{"formula": "zinc blende FeN", "xc": "DFT-PBEsol", "average volume per atom [A^3/atom]": 9.2, "observed": "volume = 9.99 Å³/atom (diffraction)"}
{"formula": "RhCoFe₄", "sg": "#216", "xc": "SevenNet-l3i5 (machine-learned potential)", "average volume per atom [A^3/atom]": 12.0}
{"formula": "Ag₂Ba₃Sb₄", "sg": "#12", "xc": "hybrid DFT (HSE06)", "average volume per atom [A^3/atom]": 33.5}
{"formula": "Pd6AuCu2Sn3", "sg": "Pmmm", "case": "-2.25% biaxial strain in the (010) plane", "xc": "SevenNet-0 (machine-learned potential)", "average volume per atom [A^3/atom]": 16.1}
{"formula": "Sn₂Ta", "sg": "#181", "xc": "hybrid DFT (HSE06)", "average volume per atom [A^3/atom]": 20.4, "observed": "Sn2Ta (Fddd): volume = 22.04 Å³/atom (diffraction)"}
{"formula": "GaZn₂La₄", "sg": "#166", "xc": "r2SCAN+SOC", "average volume per atom [A^3/atom]": 28.9}
{"formula": "NiPt₄Fe₄Mn", "sg": "#99", "xc": "PET-OMat-S (machine-learned potential)", "average volume per atom [A^3/atom]": 13.7}
{"formula": "TiSc₄Te₃", "sg": "#221", "xc": "MACE-MPA-0 (machine-learned potential)", "average volume per atom [A^3/atom]": 24.9}
{"formula": "C7H8O2Te", "sg": "P-1", "xc": "r2SCAN+D3(BJ)", "average volume per atom [A^3/atom]": 10.6}
{"formula": "CuAgCs₂Br₆", "sg": "#139", "case": "+1% equibiaxial strain in (001)", "xc": "DFT-PBEsol", "average volume per atom [A^3/atom]": 30.7}
{"formula": "Ni₃CoFe", "sg": "#160", "case": "at 8 GPa", "xc": "PET-OMat-S (machine-learned potential)", "average volume per atom [A^3/atom]": 10.2}
{"formula": "tetragonal Mo2B", "sg": "I4/mcm", "case": "+0.5% biaxial strain in the (001) plane", "xc": "PET-OMat-S (machine-learned potential)", "average volume per atom [A^3/atom]": 12.3, "observed": "unstrained Mo2B (I4/mcm): volume = 12.15 Å³/atom (diffraction)"}
{"formula": "Ag₂Au₅V", "sg": "#139", "xc": "DFT (r2SCAN)", "average volume per atom [A^3/atom]": 17.2}
{"formula": "Al₂MgSiO₆", "sg": "#148", "xc": "MACE-MPA-0 (machine-learned potential)", "average volume per atom [A^3/atom]": 9.2}
{"formula": "Sc₄Sb₂GeP", "sg": "#164", "xc": "DFT-PBEsol", "average volume per atom [A^3/atom]": 21.7}
{"formula": "HfTi3CrC5", "sg": "R3m", "case": "-1.5% biaxial strain in the (0001) plane", "xc": "SCAN+rVV10", "average volume per atom [A^3/atom]": 9.9}